First-principles data

Sr2SiO4 (Fddd) by MACE-MPA-0 (machine-learned potential) => volume per atom 15.7 Å^3/atom
TiCo2Al3 (P4/mmm), (110) surface, 7.9 Å film by r²SCAN => electron work function 4.60 eV
ZnMoO4 (P2/c), (001) surface, 4.9 Å film by r²SCAN => E_vac − E_CBM 4.46 eV
tetragonal ordered CaSe0.5Te0.5 (P4/mmm, tetragonal), arsenic replacing selenium, x_As = 10% by r²SCAN => total magnetic moment per cell 1 Bohr magnetons
trigonal Zn2KCsAs2 (P-3m1, trigonal), (11-20) surface, slab thickness = 6.3 Å by PET-MAD-S 1.6 (machine-learned potential) => surface energy per unit area 0.45 J/m^2
orthorhombic HfLiScSe4 (Imma, orthorhombic) by SG4 => volume per atom 23.4 Å^3/atom
OsGe (P213) by r²SCAN (remark: doubtful) => electron effective mass m* 2.55 m_0
rhombohedral BiRhMg2O6 (R3, rhombohedral), platinum replacing rhodium, substituted fraction x = 1/4 by HSE06 => calculated widest DOS gap near the Fermi level EF 1.298 eV, calculated HOMO-LUMO gap 0.000 eV
Ba2MgGe2O7 (P-421m) by HSE06 => calculated widest DOS gap near the Fermi level EF 5.527 eV, calculated HOMO-LUMO gap 5.527 eV
Ta3W3Si2Ge (P-62m) by PBEsol => calculated Eg 0.00 eV
trigonal MoNb5C3N3 (P3m1, trigonal), neutral missing niobium atom (site 1 of 5), supercell size: 48 atoms by r²SCAN => electronic density of states near the Fermi level (within about 0.4 eV) 0.330 states/eV per atom
monoclinic SnIn2Se3 (P21/m, monoclinic), cadmium replacing indium (7-fold site), x_Cd = 25% by r²SCAN => calculated HOMO-LUMO gap 0.000 eV
tetragonal InCd2NaS4 (I-42m, tetragonal) by PBEsol => threshold energy for strong absorption (10 per micrometer) 2.741 eV, optical reflectivity at a wavelength of 589 nm 19.73 %, refractive index at a wavelength of 589 nm 2.570, 589 nm extinction coefficient 0.252, refractive index at a wavelength of 193 nm 2.092, 193 nm extinction coefficient 1.500
BiSb5Te9 (P3m1), neutral Bi-on-Sb antisite (site 1 of 5), 45-atom cell by HSE06+D3(BJ) => calculated widest DOS gap near the Fermi level EF 0.520 eV, calculated HOMO-LUMO gap 0.520 eV
monoclinic Ga3In2As4Sb (Cm, monoclinic), neutral missing gallium atom (next to 2 As and 2 Sb), supercell size: 30 atoms by r²SCAN => mean radial displacement of the defect's first coordination shell (positive outward) -0.269 angstrom, maximum host-atom displacement Δr_max 0.343 angstrom
orthorhombic V2CaSr2O7 (Amm2, orthorhombic) by PBEsol => enthalpy of formation -2.86 eV per atom
monoclinic silver nickel oxide (C2/m, monoclinic), (100) surface, slab thickness = 5.2 Å by r²SCAN => calculated Eg 0.36 eV
Ti3Fe5RuGe3 (Imm2) by HSE06 => ρ 8.530 g/cm^3, mean NN distance 2.469 angstrom, a-axis length 4.082 angstrom, cell length b 12.24 angstrom, lattice parameter c 5.779 angstrom, average bond length from Ge to its 14 closest atoms 2.666 angstrom
Cs2PdTe2 (Immm), (100) surface, 8.1 Å film by LDA => calculated Eg 0.23 eV
trigonal ordered Si0.5Ge0.25Sn0.25 (P-3m1, trigonal), phosphorus replacing germanium, substituted fraction x = 1/8 by r²SCAN => calculated HOMO-LUMO gap 0.000 eV
hexagonal SnRh2Ba (P63/mmc, hexagonal) by vdW-DF3-opt2 => electronic density of states near the Fermi level (within about 0.2 eV) 0.686 states/eV per atom
monoclinic Al4Ni2PtIr (C2/m, monoclinic) by r²SCAN => electronic density of states near the Fermi level (within about 0.4 eV) 0.429 states/eV per atom
rhombohedral Cu2RhBa (R3m, rhombohedral) by vdW-DF-cx => electronic density of states near the Fermi level (within about 0.4 eV) 0.570 states/eV per atom
tetragonal In5S8 (I-4m2, tetragonal), aluminum replacing indium (4-fold site), substituted fraction x = 1/10 by r²SCAN => substitution energy E_sub -0.92 eV
hexagonal plumbous oxide (P63mc, hexagonal), atomically thin sheet, 4-layer by rVV10 => calculated Eg (direct) 1.638 eV [measured: bulk PbO (P4/nmm): smallest direct gap 2.84 eV (300 K, optical absorption)]
triclinic Co4Ir3 (P-1, triclinic), (010) surface, slab thickness = 10.4 Å by HSE06 => calculated Eg 0.00 eV
tetragonal ZnCuMg4 (I422, tetragonal) by PBEsol => volume per atom 18.4 Å^3/atom
Pd3V2S8, sheet by HISS => calculated widest DOS gap near the Fermi level EF 3.128 eV, calculated HOMO-LUMO gap 3.128 eV
tetragonal Nb4TaCN4 (I4mm, tetragonal), (110) surface, slab thickness = 4.4 Å by PBEsol => calculated Eg 0.00 eV
Cs2AuCdO (P21/m) by HSE06 => calculated Eg 0.00 eV
hexagonal AlFe3Sc2 (P63/mmc, hexagonal), (10-10) surface, slab thickness = 8.6 Å by PBEsol => electron work function 3.51 eV
SrLa4Mg (P4/mmm) by SOGGA => electronic density of states near the Fermi level (within about 0.4 eV) 1.395 states/eV per atom